[GGA-PBEsol] antifluorite lithium sulfide (Fm-3m, no. 225), under uniaxial strain of -2% in the [111] direction (remark: without LO-TO splitting): highest Γ-point phonon frequency = 399 cm^-1; vs expt.: unstrained Li2S (Fm-3m): highest zone-centre phonon 373 cm⁻¹ (powder, Raman spectroscopy)
[GGA-PBEsol] CsCl-type CuY (remark: without LO-TO splitting): highest Γ-point phonon frequency = 146 cm^-1